First-principles data

MgAg$_2$In [Fm$\bar{3}$m] | PBE+D3 | V/N 19.4 Å³/atom
β-MnO$_2$ [P4$_2$/mnm], -1.2% (001) biaxial strain | PBEsol (remark: doubtful: differences from other cells or methods may come from unequal k-meshes, smearings or other settings) | largest single-site spin moment (m$_{max}$) 2.123 μ_B; vs lab value: unstrained MnO2 (P42/mnm): ordered moment = 2.34 μB (for Mn)
CuPt-ordered In$_{0.5}$Ga$_{0.5}$Sb | PET-MAD-S 1.6 (machine-learned potential) | lowest optical phonon frequency at Γ (imaginary shown as negative) 40.62 cm-1
Mg2NiAgSb2 [I-4c2] | PBE | largest single-site spin moment (m$_{max}$) 0.000 μ_B
W3Mo3PtAg [Pmmm] | PBEsol | Θ$_D$ (elastic) 373.1 K
hcp Cu, +1% uniaxial deformation along [11$\bar{2}$0] | PBE | lowest optical phonon frequency at Γ (imaginary shown as negative) 105.7 cm-1
Ag [Fm-3m] | GFN1-xTB (tight binding) | polycrystalline longitudinal sound velocity 3.890 km s⁻¹ | shear sound speed (polycrystalline) 1.568 km s⁻¹ | Θ$_D$ (elastic) 198.4 K; vs lab value: longitudinal speed of sound = 3600 m/s (typical value), transverse speed of sound = 1.61 km/s (polycrystal, 295 K), Debye temperature = 210 K (fcc, at T near the Debye temperature, x-ray diffraction)
GaNbO$_4$ [P2$_1$/c], in the AlNbO$_4$ lattice | PBE | calculated electronic band gap 1.91 eV
HfZrO4 [Pmmn], +1.6% biaxial strain in the (001) plane | PBE | a 3.663 Å | cell parameter along the b axis 3.663 Å | lattice parameter c 10.45 Å | crystallographic density D$_x$ 7.906 g/cm^3 | average nearest-neighbour interatomic distance 2.087 Å | minimum distance from Hf to its nearest neighbors 2.082 Å
CaSc$_2$Sn$_2$ [P4mm], at a pressure of 2 GPa | PBEsol | V/N 32.0 Å³/atom
ordered W$_{0.5}$Mo$_{0.5}$Se$_3$ [Pmma], at a pressure of 1 GPa | MACE-MPA-0+D3(BJ) (machine-learned potential) | V/N 31.5 Å³/atom
ScAl2N3 [Cm], +2.4% uniaxial strain along [100] | SevenNet-0 (machine-learned potential) | elastic strain energy 3.799 meV atom⁻¹ | stress along the uniaxial loading direction (positive for tension) 4.296 GPa
rocksalt SrSe [Fm$\bar{3}$m], at a pressure of 4 GPa | GW (G₀W₀@PBE) | calculated electronic band gap 3.36 eV; vs lab value: SrSe (Fm-3m) at ambient pressure: band gap = 3.81 eV (single crystal, optical spectra)
MgCoAsCl [P3m1] | PBEsol | crystallographic density D$_x$ 3.947 g/cm^3 | average nearest-neighbour interatomic distance 2.308 Å | a 3.627 Å | lattice parameter c 7.150 Å | mean distance between the Co site and its first-shell neighbors 2.241 Å
WMoS2Te2 [P3m1], +1.5% biaxial strain in the (0001) plane | GW (G₀W₀@PBE) | calculated electronic band gap 0.58 eV
L12 LuAl$_3$ [Pm$\bar{3}$m] | PBE (remark: doubtful) | average band velocity magnitude at E$_F$ 6.838 10⁵ m/s
rocksalt TaC | SevenNet-l3i5 (machine-learned potential) | Hill-averaged shear modulus G$_H$ 156.7 GPa | Hill-averaged Young's modulus 405.2 GPa | single-crystal elastic constant C11 661.1 GPa | single-crystal elastic constant C12 158.3 GPa | single-crystal elastic constant C44 113.1 GPa | Voigt-Reuss-Hill Poisson ratio ν$_{VRH}$ 0.293; vs lab value: shear modulus = 221 GPa, Young's modulus = 538 GPa (preferred value), C11 = 595 GPa (B1, single crystal, ultrasonics), C12 = 150 GPa (B1, single crystal, neutron data), C44 = 153 GPa (B1, single crystal, ultrasonics), Poisson's ratio = 0.24 (298 K)
ordered Na$_{0.5}$Li$_{0.5}$PSe$_2$ [Cm] | mBJ | calculated lowest direct bandgap 0.380 eV
Ruddlesden-Popper Sr$_2$TiO$_4$ | r2SCAN | calculated electronic band gap 2.37 eV; vs lab value: band gap = 3.25 eV (powder, photoelectrochemical photocurrent spectrum)
Ti$_2$Ni$_2$GaP [R3m] | PET-OMat-S+D3(BJ) (machine-learned potential) (remark: without LO-TO splitting) | top zone-centre optical mode 329 cm-1
ZrNb$_3$ [Cmmm], +1.2% (001) biaxial strain | PBEsol | V/N 18.6 Å³/atom
SiO$_2$ [P6$_2$22], +3% (10$\bar{1}$0) biaxial strain | non-SCC DFTB (tight binding) | V/N 13.4 Å³/atom; vs lab value: unstrained SiO2 (P6222): volume = 13.23 Å³/atom (diffraction)
NaBr [Fm$\bar{3}$m], in the AgBr lattice | revPBE+D3(BJ) | average electron effective mass 0.31 m0
ZrGe3O8 [C222], -3% biaxial strain in the (100) plane | PBEsol | elastic strain energy 16.37 meV atom⁻¹ | mean in-plane stress (negative in compression) -7.509 GPa
ScCd$_4$ [I4/m], -2% uniaxial deformation along [001] | PBEsol | N(E$_F$) 0.547 states/eV per atom | elastic strain energy 2.245 meV atom⁻¹ | stress along the uniaxial loading direction (positive for tension) -1.535 GPa
ordered Hg$_{0.25}$Zn$_{0.75}$Se$_{0.5}$Te$_{0.5}$ [P3m1], +3% (0001) biaxial strain | PBE | (0001) out-of-plane strain -1.819 %
ordered W$_{0.5}$Mo$_{0.5}$Se$_2$ [P$\bar{6}$m2], +0.75% (0001) biaxial strain | LDA | calculated lowest direct bandgap 1.268 eV; vs lab value: unstrained W0.5Mo0.5Se2 (alloy, P63/mmc): smallest direct gap = 1.56 eV (optical absorption at room temperature)
SnAl$_6$ [C2/m] | PET-OMat-S (machine-learned potential) (remark: without LO-TO splitting) | top zone-centre optical mode 324 cm-1
GaSe, atomically thin sheet, in the GaTe lattice | HSE06@PBE | calculated lowest direct bandgap 1.645 eV
ordered ZnS$_{0.25}$Se$_{0.5}$Te$_{0.25}$ [Fmm2] | PBE | V/N 24.0 Å³/atom
Rb2SnI6 [Fm-3m], +2.4% biaxial strain in the (001) plane, other dimensions held | PBE (remark: doubtful: the gap is so narrow that the bands may be inverted) | average electron effective mass 0.27 m0
ordered Mg$_{0.4}$Zn$_{0.6}$Se$_{0.4}$Te$_{0.6}$ [R3m] | r2SCAN | V/N 27.8 Å³/atom